* cubic Ag2O: PET-OMat-S (machine-learned potential) volume 18.6 Å³ per atom; vs expt.: volume 17.98 Å³/atom (diffraction)
* H3InZn (Pm-3m): PBE volume 11.6 Å³ per atom
* HgTe (F-43m): WC volume 34.6 Å³ per atom; vs expt.: volume 33.70 Å³/atom (diffraction)
* LiAu2Sb2 (I4/mmm), at 1 GPa: r²SCAN volume 24.6 Å³ per atom
* ClH2Li2Sb (Pm): PET-OMat-S (machine-learned potential) volume 19.1 Å³ per atom
* Au2BaCaSi2 (Pmm2): PET-MAD-S 1.6 (machine-learned potential) volume 24.8 Å³ per atom
* Ge5Si (I-4m2): PET-OMAD-S (machine-learned potential) volume 22.2 Å³ per atom
* orthorhombic MgSiN2 (Pna21), +3% uniaxial strain along [100]: SevenNet-l3i5 (machine-learned potential) volume 11.0 Å³ per atom
* AgCoCu2 (Pmm2): PET-OMat-S (machine-learned potential) volume 13.2 Å³ per atom
* Li2SiO3 (Cmc21): r²SCAN volume 9.7 Å³ per atom; vs expt.: volume 9.83 Å³/atom (298 K, diffraction)
* AlGaIn2S6 (P-6m2), at 2 GPa: PBEsol volume 20.3 Å³ per atom
* Fe6Ge6Ti (P6/mmm): PBE volume 13.5 Å³ per atom; vs expt.: volume 13.37 Å³/atom (diffraction)
* SrPbGeO4 (P212121), +0.75% biaxial strain in the (010) plane: PBE volume 16.5 Å³ per atom
* In2S2Se (Cc), -3% biaxial strain in the (001) plane: PET-MAD-S 1.6 (machine-learned potential) volume 22.6 Å³ per atom
* Co3Cr4F6O6 (I-43m): PBE+U volume 14.4 Å³ per atom
* MnSi3Sr2 (Pnnm): PBE volume 22.9 Å³ per atom